Computed values

[PBE] Sc2TaNbN4 (space group P3m1), +1.2% biaxial strain in the (11-20) plane: volume = 11.2 Å³ per atom
[optB88-vdW] YTaO4 (space group P-4m2), under 6 GPa (remark: doubtful: the cell isn't fully relaxed): volume = 11.1 Å³ per atom; vs experimental value: YTaO4 (P2/c) at ambient pressure: volume 12.22 Å³/atom (diffraction)
[LDA] ZrCo6Ge3Si3 (space group P-6m2), -0.8% [1-100] uniaxial strain: volume = 11.9 Å³ per atom
[PBEsol] cubic SrRuO3 (space group Pm-3m), at 2.5 GPa: volume = 11.8 Å³ per atom; vs experimental value: SrRuO3 (Pnma) at ambient pressure: volume 12.08 Å³/atom (diffraction)
[revPBE] B2 PdCu (space group Pm-3m), under 6 GPa: volume = 13.5 Å³ per atom; vs experimental value: PdCu (Pm-3m) at ambient pressure: volume 13.34 Å³/atom (diffraction)
[PBE] Pb2MgMoO6 (space group I4/m), -3% biaxial strain in the (001) plane: volume = 12.6 Å³ per atom
[PBE] CuIn2 (space group C2/m): volume = 21.5 Å³ per atom
[PBEsol] zinc-blende PbTe: volume = 46.8 Å³ per atom; vs experimental value: PbTe (Fm-3m): volume 29.18 Å³/atom (diffraction)
[PET-OMat-S (machine-learned potential)] MnFe2Pt2Ni7 (space group Pmmm), +1% uniaxial strain along [001]: volume = 12.1 Å³ per atom
[PET-OMAD-S+D3(BJ) (machine-learned potential)] MgSnO3 (space group P4mm): volume = 13.4 Å³ per atom
[PET-OMAD-S (machine-learned potential)] AgIn5Se8 (space group F-43m): volume = 26.0 Å³ per atom; vs experimental value: AgIn5Se8 (P-42m): volume 27.86 Å³/atom (diffraction)
[PET-OMat-S (machine-learned potential)] Ti2Mo2CN (space group I-4m2), under 3 GPa: volume = 12.6 Å³ per atom
[LDA] NiI2 (space group R-3m), at 3 GPa (remark: doubtful): volume = 23.5 Å³ per atom
[SevenNet-0 (machine-learned potential)] PtNi3Ge2Si2 (space group Pm): volume = 13.7 Å³ per atom
[PET-OMAD-S (machine-learned potential)] Ge3C (space group P-4m2): volume = 16.8 Å³ per atom
[PET-OMAD-S (machine-learned potential)] LaCu2Si2 (space group I4/mmm), +3% [110] uniaxial strain: volume = 16.7 Å³ per atom
[r2SCAN] AlYIn2O6 (space group P3m1), under 9 GPa: volume = 11.3 Å³ per atom
[PBEsol] CdZnSn2O6 (space group R3): volume = 12.1 Å³ per atom
[PBEsol] La2RuAlO6 (space group I4/m), +1.5% (001) biaxial strain: volume = 11.7 Å³ per atom
[PET-OMat-S (machine-learned potential)] Ga2Al3As5 (space group C2): volume = 23.6 Å³ per atom
[PBE] TiNiAl2 (space group I4/mmm): volume = 14.2 Å³ per atom
[PBEsol] Zr3NbC4 (space group R-3m), +1% (0001) biaxial strain: volume = 12.4 Å³ per atom
[PET-OMat-S (machine-learned potential)] PbHfH6 (space group R-3m): volume = 9.0 Å³ per atom
[PBE] CsCl-type AgZn, -1% (001) biaxial strain: volume = 15.9 Å³ per atom; vs experimental value: unstrained AgZn (Pm-3m): volume 15.72 Å³/atom (diffraction)
[SevenNet-0+D3(BJ) (machine-learned potential)] boehmite (HAlO2) (space group Cmc2_1), +1.6% (010) biaxial strain: volume = 8.1 Å³ per atom; vs experimental value: unstrained HAlO2 (Cmc21): volume 8.16 Å³/atom (diffraction)
[PBE+D3(BJ)] zinc-blende AlAs, under 3 GPa: volume = 21.9 Å³ per atom; vs experimental value: AlAs (F-43m) at ambient pressure: volume 22.67 Å³/atom (diffraction)
[WC] CuInTe2 (space group R-3m): volume = 24.4 Å³ per atom; vs experimental value: CuInTe2 (I-42d): volume 29.33 Å³/atom (diffraction)
[PBEsol] Fe2CoNi (space group P4/mmm): volume = 11.0 Å³ per atom
[PET-MAD-S 1.6 (machine-learned potential)] VTaCSi (space group R3m): volume = 12.6 Å³ per atom
[MACE-MPA-0 (machine-learned potential)] BiSbSe3 (space group Immm): volume = 27.7 Å³ per atom
[PET-OMat-S (machine-learned potential)] Nb2CoCu (space group Pm): volume = 14.7 Å³ per atom
[PET-OMAD-S+D3(BJ) (machine-learned potential)] chalcopyrite BeSnAs2 (space group I-42d): volume = 21.2 Å³ per atom